{"compound": "YScAlN3", "space_group": "P3m1", "method": "SevenNet-0+D3(BJ) (machine-learned potential)", "remark": "without LO-TO splitting", "highest Γ-point phonon frequency [cm-1]": 696}
{"compound": "ScInGaN3", "space_group": "P3m1", "method": "GGA-PBE", "remark": "without LO-TO splitting", "highest Γ-point phonon frequency [cm-1]": 643}
{"compound": "GaBP2", "space_group": "P3m1", "method": "revPBE", "formation enthalpy [eV per atom]": -0.11}
{"compound": "Cs2NaGaF6", "space_group": "Fm-3m", "method": "PBE+D3(BJ)", "G_H [GPa]": 19.44, "Young's modulus (Voigt–Reuss–Hill average) [GPa]": 50.05, "second-order elastic constant C11 [GPa]": 56.69, "second-order elastic constant C12 [GPa]": 30.43, "second-order elastic constant C44 [GPa]": 25.29}
{"compound": "La3CrGeSi", "space_group": "Pnma", "method": "GGA-PBE", "formation enthalpy [eV per atom]": -0.45}
{"compound": "TiAuCu2", "space_group": "P4/mmm", "system": "(001) in-plane biaxial strain of -1%", "method": "MACE-MPA-0 (machine-learned potential)", "E_strain [meV/atom]": 0.932, "half-trace of the in-plane stress tensor (compression negative) [GPa]": -1.002}
{"compound": "LaInTe3", "space_group": "P3m1", "method": "B3PW91", "calculated minimum direct energy gap [eV]": 1.460}
{"compound": "Mg2ZnO3", "space_group": "Immm", "system": "+2% equibiaxial strain in (010), other strain components zero", "method": "GGA-PBE", "remark": "without LO-TO splitting", "highest Γ-point phonon frequency [cm-1]": 454}
{"compound": "Pt6TiSi2", "space_group": "P-6", "system": "(0001) in-plane biaxial strain of -2%", "method": "rSCAN", "density of states N(E) averaged over approximately E_F ± 0.2 eV [states/eV per atom]": 0.208, "E_strain [meV/atom]": 7.787, "half-trace of the in-plane stress tensor (compression negative) [GPa]": -4.181}
{"compound": "ordered InP0.5As0.25Sb0.25", "space_group": "P-42m", "method": "PBE0", "calculated VBM–CBM gap [eV]": 0.95}
{"compound": "AlBN2", "space_group": "R3m", "system": "-0.5% uniaxial strain along [0001]", "method": "PET-MAD-S 1.6+D3(BJ) (machine-learned potential)", "volume [A^3/atom]": 8.1}
{"compound": "Pb2SnNb3O9", "space_group": "P4/mmm", "method": "GGA-PBEsol", "volume [A^3/atom]": 13.1}
{"compound": "FeCoSeTe", "system": "nanosheet", "method": "PW91", "remark": "doubtful", "density of states N(E) averaged over approximately E_F ± 0.2 eV [states/eV per atom]": 0.494}
{"compound": "MoReTe4", "space_group": "P-6m2", "system": "under 4.5 GPa pressure", "method": "GGA-PBEsol", "density of states N(E) averaged over approximately E_F ± 0.2 eV [states/eV per atom]": 0.550, "maximum local spin moment [μB]": 0.002}
{"compound": "ordered YSc0.5In0.25Ga0.25N2", "space_group": "Pm", "method": "HSE", "calculated minimum direct energy gap [eV]": 1.816}
{"compound": "SrMn2As2", "space_group": "P-3m1", "experiment": "SrMn2As2 (trigonal CaAl2Si2-type, P-3m1): ordered moment 3.6 μB (for Mn, neutron diffraction)", "method": "HSE", "remark": "not the ground state", "maximum local spin moment [μB]": 4.118}
{"compound": "2H delafossite AgInO2", "system": "(0001) in-plane biaxial strain of -3%", "experiment": "unstrained AgInO2 (R-3m): volume 14.63 Å³/atom (diffraction)", "method": "LDA", "volume [A^3/atom]": 13.7}
{"compound": "ordered Sn0.125Ge0.875Te", "space_group": "Cm", "method": "rVV10", "formation enthalpy [eV per atom]": -0.13}
{"compound": "CsH2AsO4", "space_group": "P2_1/m", "system": "+1% uniaxial deformation along [100], cell otherwise fixed", "method": "GGA-PBE", "remark": "doubtful", "direction-averaged hole mass m_h (harmonic mean) [m_e]": 5.730}
{"compound": "Bi2FeAlO6", "space_group": "R3", "system": "[0001] axis strained uniaxially by +0.75%", "method": "GGA-PBEsol", "remark": "not the ground state", "mean transverse normal strain [%]": -0.112}
{"compound": "Ag2PdSn", "space_group": "P3m1", "method": "GGA-PBEsol", "density of states N(E) averaged over approximately E_F ± 0.2 eV [states/eV per atom]": 0.317}
{"compound": "Zr4GeSb7", "space_group": "Pm", "system": "+1.6% biaxial strain in the (001) plane", "method": "GGA-PBEsol", "density of states N(E) averaged over approximately E_F ± 0.4 eV [states/eV per atom]": 0.325, "E_strain [meV/atom]": 7.162, "half-trace of the in-plane stress tensor (compression negative) [GPa]": 3.061}
{"compound": "RbCd2AsSe", "space_group": "I-4m2", "method": "PBE0", "remark": "doubtful: the step to a band edge, which was taken from another method's bands, may not hold here", "calculated VBM–CBM gap [eV]": 0.00}
{"compound": "VPbPCl", "system": "sheet", "method": "RPBE", "remark": "doubtful", "E_vac − E_F [eV]": 3.66}
{"compound": "PtHg2", "space_group": "P4/mmm", "system": "+3% uniaxial deformation along [110], cell otherwise fixed", "method": "GGA-PBEsol", "density of states N(E) averaged over approximately E_F ± 0.2 eV [states/eV per atom]": 0.337, "Fermi velocity averaged over the Fermi surface [10⁵ m/s]": 9.140, "uniaxial stress (tension positive) [GPa]": 2.900}
{"compound": "α-TiO", "system": "(001) in-plane biaxial strain of +2%", "method": "r²SCAN", "longest O–X distance (X = first-shell neighbor) [Å]": 2.144, "out-of-plane strain normal to (001) [%]": -1.498}
{"compound": "TaNbO5", "space_group": "I4mm", "method": "GGA-PBE", "remark": "doubtful: it includes the strain energy of another functional's geometry", "formation enthalpy [eV per atom]": -2.57}
{"compound": "ordered Ga0.5Al0.5BN2", "space_group": "Cm", "method": "r²SCAN", "cell parameter a [Å]": 10.54, "cell length b [Å]": 2.835, "unit cell dimension c [Å]": 5.016, "D_calc [g cm⁻³]": 4.359, "average distance from each atom to its closest neighbor [Å]": 1.668, "angle β between the conventional lattice vectors a and c [degrees]": 117.6}
{"compound": "NaSbSeTe", "system": "nanosheet, uniaxial Δa/a_0 = +2.4%, with a the shortest lattice vector", "method": "SevenNet-l3i5 (machine-learned potential)", "E_strain [meV/atom]": 1.792, "uniaxial stress (tension positive) [N/m]": 1.022}
{"compound": "Hf2SiN4", "space_group": "Fd-3m", "method": "MACE-MPA-0 (machine-learned potential)", "formation enthalpy [eV per atom]": -1.36}
{"compound": "Ge5C", "space_group": "P3m1", "method": "r²SCAN", "density of states N(E) averaged over approximately E_F ± 0.2 eV [states/eV per atom]": 0.072}
{"compound": "Cs2CuAlCl6", "space_group": "Fm-3m", "system": "in the unit cell of Cs2CuAlBr6", "method": "GGA-PBE", "average distance from each atom to its closest neighbor [Å]": 2.746, "average of the 2 shortest interatomic distances from the Cl site [Å]": 2.668}